Computed values

At the r²SCAN level, hexagonal Ta4AuZnC2 [P-6m2, No. 187] shows a volume of 14.5 Å³ per atom.
At the r²SCAN level, tetragonal NaBiCu2F8 [I422, No. 97] shows a volume of 12.8 Å³ per atom.
At the r²SCAN level, ScMg2Ag [F-43m] shows a volume of 20.1 Å³ per atom.
At the r2SCAN+rVV10 level, monoclinic MnPSe3 [C2/m, No. 12] shows a volume of 23.6 Å³ per atom.
According to r²SCAN, tetragonal CaRuGe3 [I4mm, No. 107] has a volume of 19.4 Å³ per atom.
At the r2SCAN+rVV10 level, monoclinic RbTlZnBr4 [P2_1/m, No. 11] shows a volume of 32.8 Å³ per atom.
According to r2SCAN+rVV10, trigonal KPbDyBr6 [P-31c, No. 163] has a volume of 36.5 Å³ per atom.
According to r2SCAN+rVV10, cubic SnI4 [P-43m, No. 215] has a volume of 45.0 Å³ per atom. When SnI4 (Pa-3) is measured, the volume is 46.07 Å³/atom (diffraction).
According to r2SCAN+rVV10, monoclinic K3PrTb2Te6 [C2/m, No. 12] has a volume of 35.8 Å³ per atom.
According to r²SCAN, Ba2Ag2Au3 [Cmcm] has a volume of 26.6 Å³ per atom.
At the r²SCAN level, cubic Mg3Pt2Al [Fd-3m, No. 227] shows a volume of 17.2 Å³ per atom. Experimentally, it has a volume of 17.12 Å³/atom (diffraction).
According to r²SCAN, tetragonal Y4Au5In [P4/mmm, No. 123] has a volume of 22.5 Å³ per atom.
According to r²SCAN, orthorhombic Ca2Ag3Sn4 [Fmmm, No. 69] has a volume of 24.3 Å³ per atom.
According to r²SCAN, orthorhombic V2C [Pnma, No. 62] has a volume of 10.8 Å³ per atom. Experimentally, V2C (Pbcn) has a volume of 10.99 Å³/atom (diffraction).
At the r²SCAN level, orthorhombic Mg14ZnAlO16 [Pmmm, No. 47] shows a volume of 9.5 Å³ per atom.
According to r²SCAN, Sc4Rh7Si6 [Im-3m] has a volume of 15.1 Å³ per atom.
According to r²SCAN, orthorhombic CaPtGe [Pnma, No. 62] has a volume of 19.6 Å³ per atom. In experiments on it, the volume is 19.59 Å³/atom (diffraction).
According to r²SCAN, orthorhombic Ti2Co2Ni [Cmcm, No. 63] has a volume of 12.8 Å³ per atom.
According to r2SCAN+rVV10, NiAgSb6 [C2/m] has a volume of 26.4 Å³ per atom.
According to r²SCAN, K6RuF12 [R-3] has a volume of 20.6 Å³ per atom.
According to r²SCAN, monoclinic Cs2Cu3F8 [C2/m, No. 12] has a volume of 17.7 Å³ per atom.
According to r²SCAN, hexagonal TbOs2 [P6_3/mmc, No. 194] has a volume of 17.9 Å³ per atom.
At the r²SCAN level, cubic MoCr4Ir [F-43m, No. 216] shows a volume of 12.5 Å³ per atom.
At the r2SCAN+rVV10 level, (C8H12N2)(C2H2O4) [P-1] shows a volume of 8.3 Å³ per atom. As measured, (C8H12N2)(C2H2O4) (P-1) has a volume of 8.88 Å³/atom (100 K, diffraction).
At the r²SCAN level, Sc5PS4 [Immm] shows a volume of 17.9 Å³ per atom.
According to r2SCAN+rVV10, orthorhombic LiNb6Cl19 [Pmma, No. 51] has a volume of 23.4 Å³ per atom. When LiNb6Cl19 (Pmma) is measured, the volume is 23.55 Å³/atom (diffraction).
At the r²SCAN level, Zr6As2O [C2/m] shows a volume of 18.5 Å³ per atom.
At the r²SCAN level, rhombohedral Ta4Nb3 [R-3m, No. 166] shows a volume of 18.1 Å³ per atom.
At the r²SCAN level, orthorhombic ZrMo2B4 [Immm, No. 71] shows a volume of 10.2 Å³ per atom.
At the r²SCAN level, rhombohedral Nb2Be17 [R-3m, No. 166] shows a volume of 8.8 Å³ per atom.
According to r²SCAN, tetragonal Pd4CuZn5 [P4/mmm, No. 123] has a volume of 13.6 Å³ per atom.
At the r2SCAN+rVV10 level, orthorhombic CsKLiI3 [Cmcm, No. 63] shows a volume of 42.4 Å³ per atom.